Fe3Co3Pd2Ni4 (Cm) by SevenNet-l3i5 (machine-learned potential) -> lowest Γ-point phonon frequency excluding acoustic modes (imaginary reported as negative) 68.45 cm-1
NaLuS₂ (sodium lutetium sulfide) (R3̄m, no. 166) by LDA -> directional harmonic mean hole mass ⟨1/mh*⟩⁻¹ 0.458 m_0
monoclinic H₂CdO₂ by PET-OMAD-S (machine-learned potential) -> mean atomic volume 9.8 Å³ per atom; vs measured: volume 9.85 Å³/atom (diffraction)
PtNi3 (Cmmm), +4.5% shear strain between [010] and [100] by PBE -> DOS near EF (about ±0.2 eV) 1.589 states/eV per atom, spin polarization ratio near the Fermi energy -70.81 %, maximum site-projected spin moment 0.816 μ_B, strain energy Es 9.907 meV per atom, shear stress τ 5.682 GPa
Cd₂ZnSeTe₂ (P3m1, no. 156), +1.5% biaxial strain in the (0001) plane by PBEsol -> lowest Γ-point phonon frequency excluding acoustic modes (imaginary reported as negative) 30.14 cm-1
Ta4PI (P4mm) by rev-vdW-DF2 -> density 12.39 g cm⁻³, lattice constant a 3.383 Å, unit cell dimension c 10.32 Å, mean distance between the Ta site and its first-shell neighbors 2.901 Å
anatase TiO₂ by WC (remark: doubtful: it includes the strain energy of another functional's geometry) -> structural energy difference relative to the Pbca form -6.56 meV per atom
ordered Sn₀.₅Si₀.₅O₂ (F4̄3m, no. 216) by rSCAN (remark: doubtful) -> directional harmonic mean hole mass ⟨1/mh*⟩⁻¹ 2.551 m_0
CdZn₇S₆Te₂ (P3m1, no. 156) by PET-OMAD-S (machine-learned potential) -> lowest Γ-point phonon frequency excluding acoustic modes (imaginary reported as negative) 23.56 cm-1
Li₂SnF₆ (lithium tin fluoride) (P3̄1m, no. 162), +0.5% uniaxial strain along [11-20] by HSE06 -> calculated direct gap Eg,dir 7.359 eV
α-quartz SiO₂, at 1.5 GPa by PBE -> me* 0.49 m_0; vs measured: SiO2 (amorphous): electron mass 0.5 m_e (film, tunnelling effective mass, thermally grown thin oxide, Fowler-Nordheim tunnelling)
FePS₄, two-dimensional crystal, on the lattice of NiPS4 by LDA -> net magnetic moment μ 0.17 μB/atom